Computed values

LaRuSi2 [No. 63] was studied in r²SCAN, where its density equals 6.40 g/cm³, its energy above competing phases equals 7 meV/atom, its cohesive energy equals 5.77 eV/atom and its states at Fermi level equals 0.38 per eV per atom.

Within HSE, Ba6Si2O9S [No. 225] is found to have a theoretical band gap of 4.77 eV.

A H_i center in CuBSe2 [No. 33] was studied in the study of a defect (r2SCAN, against HSE06's band edges), where its defect's formation energy in mid-gap, under the growth that favours it equals 1.06 eV.

Experiment gives VMn (Pm-3m) a volume of 12.19 Å³/atom (diffraction). Within r²SCAN, VMn [No. 221] (no spin) is found to have a volume of 11.6 Å³ per atom.

Within r²SCAN, the (111) surface of TlRh2O4 [No. 227] is found to have a work function of 3.99 eV.

NaCuIn2S4 [No. 121] was studied in GGA-PBEsol, where its volume equals 23.3 Å³ per atom.

Sm2MgZrO6 [No. 14] was studied in HSE, where its static dielectric constant equals 21.5.

Within r2SCAN+rVV10, the (0001) surface of PtSnI6 [No. 148] (remark: may be polar) is found to have a surface energy of 0.36 J/m².